{"formula": "MnNiV2O7", "sg": "C2", "xc": "HSE", "remark": "not the ground state", "highest spin magnetic moment among all atomic sites [μB]": 4.022}
{"formula": "EuPd2Sn2", "sg": "P4/nmm", "xc": "r²SCAN", "highest spin magnetic moment among all atomic sites [μB]": 6.474}
{"formula": "FeNiO2", "sg": "C2/m", "case": "-0.5% uniaxial strain along [010]", "xc": "GGA-PBEsol", "highest spin magnetic moment among all atomic sites [μB]": 3.301, "strain energy [meV/atom]": 0.041, "uniaxial stress (+ tensile, − compressive) [GPa]": -0.620}
{"formula": "BaMnSb2", "sg": "I4/mmm", "case": "+3% biaxial strain in the (001) plane", "xc": "HSE", "highest spin magnetic moment among all atomic sites [μB]": 4.265, "expt.": "BaMnSb2 (I4/mmm): ordered moment 3.95 μB (for Mn, at 4 K, by neutron diffraction, on a single crystal)"}
{"formula": "SrCrOF4", "sg": "Fdd2", "xc": "PBE+U", "highest spin magnetic moment among all atomic sites [μB]": 2.210}
{"formula": "GdTlSeTe", "sg": "R3m", "xc": "GGA-PBE", "highest spin magnetic moment among all atomic sites [μB]": 6.902}
{"formula": "Hg2Mn3O5", "sg": "I4/mmm", "xc": "GGA-PBEsol", "remark": "doubtful", "highest spin magnetic moment among all atomic sites [μB]": 4.038}
{"formula": "Ca3MnO4", "sg": "C2/m", "case": "+1% biaxial strain in the (010) plane, other dimensions held", "xc": "LDA+U", "highest spin magnetic moment among all atomic sites [μB]": 4.581, "strain energy [meV/atom]": 2.535, "half-trace of the in-plane stress tensor (compression negative) [GPa]": 3.187}
{"formula": "EuNb2O6", "sg": "P4/mmm", "case": "+2% uniaxial strain along [001], other dimensions held", "xc": "GGA-PBEsol", "highest spin magnetic moment among all atomic sites [μB]": 6.423, "strain energy [meV/atom]": 6.046, "uniaxial stress (+ tensile, − compressive) [GPa]": 7.348}
{"formula": "Ba4CrMo2O12", "sg": "R-3m", "xc": "r²SCAN", "highest spin magnetic moment among all atomic sites [μB]": 2.150}
{"formula": "CsVBr3", "sg": "P63/mmc", "case": "+4.5% biaxial strain in the (10-10) plane", "xc": "RPBE", "remark": "not the ground state", "highest spin magnetic moment among all atomic sites [μB]": 2.511, "expt.": "unstrained CsVBr3 (CsNiCl3 type, P63/mmc): ordered moment 1.87 μB (for V, neutron diffraction)"}
{"formula": "LaNi3B4O12", "sg": "R32", "xc": "PBE+U", "highest spin magnetic moment among all atomic sites [μB]": 1.670}
{"formula": "grattarolaite (Fe3PO7)", "sg": "R3m", "case": "-2.4% biaxial strain in the (0001) plane", "xc": "LDA", "remark": "not the ground state", "highest spin magnetic moment among all atomic sites [μB]": 4.162, "expt.": "unstrained Fe3PO7 (rhombohedral, non-centrosymmetric, R3m): ordered moment 4.3 μB (powder, for Fe)"}
{"formula": "NaCoO2", "sg": "Pmmn", "xc": "WC+U", "highest spin magnetic moment among all atomic sites [μB]": 2.829}
{"formula": "Zr11VO24", "sg": "Pmm2", "case": "+2% biaxial strain in the (001) plane", "xc": "HSEsol", "highest spin magnetic moment among all atomic sites [μB]": 0.778}
{"formula": "CrSBr", "case": "freestanding sheet, -2.4% uniaxial strain in its plane, at right angles to a shortest lattice vector", "xc": "WC", "highest spin magnetic moment among all atomic sites [μB]": 3.229}
{"formula": "gaspéite (NiCO3)", "case": "+4.5% shear strain between [11-20] and [1-100]", "xc": "mBJ", "highest spin magnetic moment among all atomic sites [μB]": 1.813, "expt.": "NiCO3 (R-3c): ordered moment 1.9 μB (for Ni, at 4.5 K, by neutron diffraction, on a powder)"}
{"formula": "ferberite (FeWO4)", "sg": "P2/c", "case": "spins alternating (001) planes", "xc": "GGA-PBEsol", "highest spin magnetic moment among all atomic sites [μB]": 3.461, "E − EFM (reference started ferromagnetic) [meV per Fe atom]": 78.30, "expt.": "FeWO4 (P2/c): ordered moment 4.75 μB (for Fe, at 30 K, by neutron diffraction, on a powder)"}
{"formula": "Cr2Al4O9", "sg": "Pbam", "xc": "PBE+U", "highest spin magnetic moment among all atomic sites [μB]": 3.040}
{"formula": "BaSrMnWO6", "sg": "F-43m", "xc": "HSEsol", "highest spin magnetic moment among all atomic sites [μB]": 4.516}
{"formula": "Sc2BiFeO6", "sg": "Cm", "case": "+1% biaxial strain in the (001) plane", "xc": "GGA-PBE", "highest spin magnetic moment among all atomic sites [μB]": 4.300}
{"formula": "VTaO4", "sg": "Cmc21", "case": "at 5 GPa", "xc": "LDA+U", "highest spin magnetic moment among all atomic sites [μB]": 1.922}
{"formula": "PbCr3O7", "sg": "P21/m", "xc": "r²SCAN", "highest spin magnetic moment among all atomic sites [μB]": 2.410}
{"formula": "NdMo6Se8", "sg": "R-3", "xc": "GGA-PBEsol", "highest spin magnetic moment among all atomic sites [μB]": 3.113}